Computed values

When tetragonal Ba2AsTaO6 (#123) is calculated with r2SCAN meta-GGA, the cell volume per atom is 14.1 Å^3/atom.

We ran r2SCAN meta-GGA on monoclinic ordered Zr0.5Hf0.5O2 (#12) and found that its cell volume per atom is 14.2 Å^3/atom.

When cubic TlSnF3 (#221) (at 3 GPa) is calculated with SevenNet-l3i5 (machine-learned potential), the cell volume per atom is 19.7 Å^3/atom.

We ran WC on tetragonal Al2MoO6 (#136) and found that its cell volume per atom is 9.7 Å^3/atom.

When Sr2InTaO6 (I4/m) is calculated with r2SCAN meta-GGA, the cell volume per atom is 13.5 Å^3/atom. In the lab, Sr2InTaO6 (I4/m) shows a volume of 13.68 Å³/atom (diffraction).

We ran MACE-MPA-0 (machine-learned potential) on monoclinic In5BN3P3 (#8) and found that its cell volume per atom is 18.4 Å^3/atom.

We ran GFN1-xTB (tight binding) on h-BN (P63/mmc) (+1% uniaxial strain along [1-100]) and found that its cell volume per atom is 9.3 Å^3/atom. In experiments on unstrained BN (P63/mmc), the volume is 9.04 Å³/atom (diffraction).

We ran PBEsol+D3(BJ) on hexagonal zinc germanium nitride (#187) and found that its cell volume per atom is 12.3 Å^3/atom. Experimentally, ZnGeN2 (Pna21) has a volume of 11.40 Å³/atom (diffraction).

When rhombohedral InAlO3 (#155) (+1.6% biaxial strain in the (11-20) plane) is calculated with MACE-MPA-0 (machine-learned potential), the cell volume per atom is 11.1 Å^3/atom.

We ran DFT (PBE) on monoclinic MnFe2CoNi2 (#10) (+1.6% uniaxial strain along [010]) and found that its cell volume per atom is 11.7 Å^3/atom.

When trigonal HfSi3C4 (#156) (at 6 GPa) is calculated with GFN1-xTB (tight binding), the cell volume per atom is 12.1 Å^3/atom.

When PbGeCSi (P3m1) is calculated with rev-vdW-DF2, the cell volume per atom is 20.4 Å^3/atom.